Crystal; Symmetry; System; Method; Remark; Result; expt.
orthorhombic silicon disulfide; Ibam, #72; -; r2SCAN+D4; -; median ħω of optical transitions 7.971 eV; -
Ge₃S₄Te₂; P3̄m1, #164; -; r2SCAN+rVV10; -; N(E) within ~0.2 eV of EF 0.495 states/eV per atom; -
Ni2GeSi; P4/nmm; -; PET-OMat-S (machine-learned potential); -; "Hill-averaged shear modulus GH 45.38 GPa; isotropic Young's modulus in the Voigt–Reuss–Hill (VRH) scheme 123.8 GPa; Poisson's ratio νH in the Hill approximation 0.363; longitudinal wave velocity of the polycrystalline aggregate 5.381 km/s; vt (polycrystal) 2.493 km/s; Debye temperature from elastic constants 361.2 K"; -
InGa₆As₃Sb₄; R3m, #160; -; DFT-LDA; doubtful: it includes the strain energy of another functional's geometry; heat of formation -0.15 eV per atom; -
Mn₂CoPd₉; I4/mmm, #139; ordering with I4/mmm symmetry, 67% of pairs unlike; r²SCAN; doubtful: it includes the strain energy of another functional's geometry; ΔE relative to the P4/mmm configuration -3.662 meV per atom; -
tetragonal perovskite SZO; -; pressure: 6 GPa; HSE; -; cell volume per atom 13.4 Å3/atom; SrZrO3 (Pnma) at ambient pressure: volume 13.79 Å³/atom (diffraction)
MgCu4Sn; F-43m; -2.25% uniaxial strain along [001]; vdW-DF-cx; -; calculated bandgap energy 0.00 eV; -
Sc₃Pd₂Al₃Ga; P6̄, #174; -; r²SCAN; -; "cell parameter a 6.731 Å; cell length c 4.057 Å; mass per unit volume 5.199 g/cm3; mean nearest-neighbour distance 2.667 Å"; -
Ta6PdPt; Pm-3; +1.6% uniaxial strain along [111]; r²SCAN; -; "cell parameter a 5.178 Å; mass per unit volume 16.59 g/cm3; mean nearest-neighbour distance 2.659 Å; shortest Pt nearest-neighbour distance 2.881 Å; longest Pt–neighbour distance in the first coordination sphere 2.907 Å; strain averaged over the two transverse directions -0.545 %"; -
Hf₄Fe₃Pt; Pmmm, #47; -; DFT-LDA; -; "N(E) within ~0.2 eV of EF 0.695 states/eV per atom; spin polarization near the Fermi level 41.85 %; highest spin moment of any atom 0.756 μB"; -
CaMg₃Ti₄N₈; P1, #1; -; r²SCAN; -; average electron effective mass 1.03 m0; -
dibarium ferrite (Ba₂Fe₂O₅); P4/mmm, #123; spin spiral, turn angle 90°; GGA-PBEsol; -; net spin moment 0.00 Bohr magnetons per atom; -